Simulation summary

MACE-MPA-0 (machine-learned potential) predicts that Hf$_{2}$RuNi (P4/mmm) has a volume per atom of 16.6 A^3/atom.
r2SCAN meta-GGA predicts that Mg$_{3}$Cd$_{2}$O$_{5}$ (Immm) (+3% biaxial strain in the (001) plane) has a calculated smallest direct gap of 2.438 eV.
DFT (PBE) gives wurtzite InN (P63mc) a volume per atom of 16.0 A^3/atom. In the lab, InN (P63mc) shows a volume of 15.39 Å³/atom (diffraction).
MACE-MPA-0 (machine-learned potential) gives SrCaRu$_{2}$O$_{6}$ (I$\bar{4}$2m) a volume per atom of 12.2 A^3/atom.